1. D019 WIr3: DFT (PBEsol) volume per atom 14.3 Å³/atom; vs observed: volume 14.35 Å³/atom (diffraction)
2. MgRh2 [Fd-3m, No. 227]: DFT (PBEsol) volume per atom 15.6 Å³/atom
3. Mg2Sr [I41/amd]: MS-PBEl volume per atom 32.4 Å³/atom; vs observed: Mg2Sr (P63/mmc): volume 31.40 Å³/atom (diffraction)
4. TaRhAuMn [I-4m2, No. 119]: hybrid DFT (HSE06) volume per atom 15.7 Å³/atom
5. Ni2Al2Ge [P-3m1, No. 164]: MACE-MPA-0 (machine-learned potential) volume per atom 13.8 Å³/atom
6. HfNbAg [P4/nmm]: mBEEF volume per atom 18.4 Å³/atom
7. rutile ruthenium oxide, biaxially strained by -1.5% in the (110) plane: MS1 volume per atom 10.3 Å³/atom; vs observed: unstrained RuO2 (P42/mnm): volume 10.46 Å³/atom (diffraction)
8. MgAg2SnSe4 [I-42m, No. 121]: CAM-B3LYP volume per atom 27.9 Å³/atom
9. Al3NPAs [Imm2, No. 44], 5 GPa: DFT (PBEsol) volume per atom 16.3 Å³/atom
10. Fr3CsBr4Cl4 [Amm2, No. 38]: DFT (PBEsol) volume per atom 41.4 Å³/atom
11. GaAl5Sb5As [Cm, No. 8]: optB88-vdW volume per atom 29.2 Å³/atom
12. Rb2PdF3Br [Amm2, No. 38]: optB88-vdW volume per atom 22.5 Å³/atom